Simulation summary

formula	space group	case	theory	remark	result	expt.
Hf3Ge2	P4/mbm	-	LAK	-	energy of formation -0.68 eV/atom	-
RbSc(SeO3)2	P63mc	-	PBE+D3	-	theoretical band gap 4.17 eV	optical gap = 4.9 eV (298 K, UV-vis diffuse reflectance)
grossite (calcium dialuminate)	-	-	PBE0	-	lattice constant a 12.866 Å; lattice constant b 8.880 Å; lattice constant c 5.446 Å; cell angle β 106.49 degrees	a = 12.894, b = 8.89, c = 5.449 Å (powder, X-ray diffraction, on the paper's own axes)
gold(III) chloride (AuCl3)	P21/c	r2SCAN+rVV10 optimized structure	RPA	-	cohesive energy 1.98 eV per atom	-
YbB6	Pm-3m	-	PBE0	-	theoretical least direct gap 0.51 eV	band gap = 0.32 eV (cubic hexaboride (CsCl-type arrangement), single crystal, 30 K, ARPES with K-dosing and non-parabolic dispersion fits)
CaCuP2O7	P21/c	-	GGA-PBEsol	of the electrons alone, at long wavelengths	refractive index 1.91; birefringence 0.195	-
thallium tetrathiophosphate (Tl3PS4)	Pnma	-	optB88-vdW	-	volume 27.4 Å³/atom	volume = 26.53 Å³/atom (diffraction)
ilmenite FeTiO3	R-3	-	r2SCANh	-	theoretical band gap 1.66 eV	-